Formula	Symmetry	Case	Theory	Remark	Result	experimental value
MgO	-	-	MACE-MPA-0 (machine-learned potential)	-	shear modulus (Hill average) 114.3 GPa; Young's modulus (Hill average) 272.7 GPa; elastic constant C11 265.5 GPa; elastic constant C12 88.88 GPa; elastic constant C44 135.9 GPa	shear modulus 128 GPa (recommended reference value G0, fully dense), Young's modulus 320 GPa (cubic), C11 286 GPa (single crystal, 298 K, adiabatic), C12 92 GPa (cubic, single crystal, 298 K), C44 155 GPa (cubic, single crystal, 298 K)
NbTaSi4	Amm2	-	GGA-PBEsol	-	energy of formation -0.43 eV/atom	-
Sc2PbTe4	Pnma	-	GGA-PBE	-	calculated band gap 0.60 eV	-
Au6BSi2	P-62m	-	GGA-PBEsol	-	density of states within about 0.2 eV of the Fermi level 0.280 states/eV per atom	-
HfZrO4	Pc	-1.6% biaxial strain in the (001) plane	SCAN	-	hole mass (harmonic mean over directions) 2.123 m_e	-
WMoO6	Cmm2	uniaxial strain ∥ [100]: +2%, transverse dimensions constant	vdW-DF-C09	doubtful	mean electron mass 0.45 m_e	-
Fe2O3	R-3c	-1% strain applied along the [11-20] axis	GGA-PBE	-	calculated band gap 0.00 eV	unstrained Fe2O3 (hematite, R-3c): band gap 2.2 eV (direct)
15R-ZnS	-	+3.38% shear deformation between [1-100] and [0001]	Stillinger-Weber (force field)	-	energy relative to the unstrained cell 1.514 meV/atom; shear stress 0.751 GPa	-
HfZrS4	P2/m	ε_biax = +2% in the (100) plane	GGA-PBEsol	-	hole mass (harmonic mean over directions) 0.649 m_e	-
SiO2	Ima2	ε_biax = -3.6% in the (001) plane	non-SCC DFTB (tight binding)	-	volume 15.5 Å³/atom	unstrained SiO2 (P3221): volume 12.55 Å³/atom (diffraction)
CsO	Immm	ε_biax = -1% in the (100) plane	PET-MAD-S 1.6 (machine-learned potential)	-	volume 25.9 Å³/atom	unstrained CsO (Immm): volume 26.11 Å³/atom (diffraction)
Ti3Nb2VN6	Amm2	-	DFT-LDA	-	density of states within about 0.4 eV of the Fermi level 0.465 states/eV per atom	-